Calculated properties

[SevenNet-0 (machine-learned potential)] MnRu2Sb [Fm-3m]: average volume per atom = 15.3 Å³/atom
[DFT (r2SCAN)] Mg2CdZnTe4 [Pmm2]: average volume per atom = 32.8 Å³/atom
[DFT (r2SCAN)] AgSc2In [P4/mmm], on the lattice of MgSc2In: average nearest-neighbor distance = 3.135 Å, mean distance d_avg of the 12 nearest atoms from the Ag site = 3.170 Å
[DFT (PBEsol)] Sn2Ge3S2Te3 [Cm], -0.5% uniaxial strain along [100] (remark: without LO-TO splitting): ω_max(Γ) = 231 cm^-1
[HSE12] Mg2BC2 [I4/mmm]: theoretical band gap E_g = 0.00 eV
[hybrid DFT (HSE06)] Nb3CrMo4 [P4/mmm]: average volume per atom = 15.7 Å³/atom
[DFT-LDA] MgGeZn3O5 [Imm2]: theoretical band gap E_g = 0.00 eV
[hybrid DFT (HSE06)] CaRhZn5 [P4/mmm] (remark: without LO-TO splitting): ω_max(Γ) = 232 cm^-1
[r2SCAN+rVV10] Fe4Ga3 [I4/mmm], on the lattice of Fe4Al3: magnetization M = 1.39 μB/atom
[PBE0] GeSiO4 [I4_1md], -2% uniaxial strain along [110]: theoretical minimum direct band gap = 6.107 eV
[DFT (PBEsol)] InGaAl2N4 [Amm2]: lowest optical-branch frequency at the BZ center (negative for an imaginary mode) = 110.2 cm^-1, average lattice thermal conductivity at room temperature = 78.43 W/mK, average lattice thermal conductivity of the isotopically pure crystal at room temperature = 80.11 W/mK
[DFT (r2SCAN)] BaAu2Bi2 [P2_1/m], on the lattice of BaAu2Sb2 (remark: without LO-TO splitting): ω_max(Γ) = 144 cm^-1
[mBJ] CsBaCO3F [P-6m2]: m_e* = 1.05 m_0
[MS2] Cu3Au3Ga2 [Fmmm]: theoretical band gap E_g = 0.00 eV
[DFT (r2SCAN)] Zr6Al2GaC3 [C2/m], -3% biaxial strain in the (001) plane: lowest optical-branch frequency at the BZ center (negative for an imaginary mode) = 94.87 cm^-1
[DFT (r2SCAN)] LaZrAs [P4/nmm]: bulk resistivity at room temperature = 52.8 μΩ·cm
[r2SCAN+SOC] Ir5RhSi4 [C2/m] (remark: doubtful: it includes the strain energy of another functional's geometry): ΔH_mix relative to Ir3Si2 (P-3m1) and Rh3Si2 (P-3m1) = -5.797 meV per atom
[PET-OMat-S (machine-learned potential)] dicobalt boride (Co2B) [I4/mcm], at 8 GPa: average volume per atom = 8.4 Å³/atom [measured: Co2B (I4/mcm) at ambient pressure: volume 8.85 Å³/atom (diffraction)]
[SOGGA11] Mg2NbIn [P4/mmm]: ΔH_f = 0.03 eV atom⁻¹
[DFT (r2SCAN)] dimanganese nitride (Mn2N) [P6_3/mmc], at 2 GPa: lowest optical-branch frequency at the BZ center (negative for an imaginary mode) = 168.0 cm^-1
[DFT (PBEsol)] MgBe2SeS2 [Cc], -2.4% uniaxial strain along [001]: average volume per atom = 17.4 Å³/atom
[DFT (PBEsol)] Pt2Rh3Au4 [Fmm2]: ΔH_f = 0.14 eV atom⁻¹
[PET-OMat-S (machine-learned potential)] MoAl3 [P4/mmm]: average volume per atom = 16.0 Å³/atom [measured: MoAl3 (Cm): volume 15.11 Å³/atom (diffraction)]
[r2SCAN+D3(BJ)] Sr2CaIn2As4 [C2/m]: m_e* = 0.32 m_0
[LDA+SOC] Ta2W [I4/mmm]: average volume per atom = 16.6 Å³/atom
[HSEsol] Sc2PdAuAg2 [Amm2]: theoretical band gap E_g = 0.00 eV
[MN15-L] RbLiSeO4 [F-43m]: m_e* = 0.94 m_0
[SCAN] TaPtAl [F-43m]: reciprocal of the direction-averaged inverse hole effective mass = 0.233 m_0
[DFT (r2SCAN)] 27R-silicon carbide [R3m], -1% uniaxial strain along [0001]: static dielectric constant ε_0 = 9.9 [measured: unstrained SiC (α, P63mc): static permittivity 9.7 (298 K, DC)]
[hybrid DFT (HSE06)] Ta3W2Ni [P4/mmm]: lowest optical-branch frequency at the BZ center (negative for an imaginary mode) = 65.21 cm^-1
[HSE12s] VC2 [P6/mmm], on the lattice of VB2: magnetization M = 0.50 μB/atom
[optB88-vdW] NaYAs2O7 [C2] (remark: doubtful: it includes the strain energy of another functional's geometry): ΔH_f = -2.15 eV atom⁻¹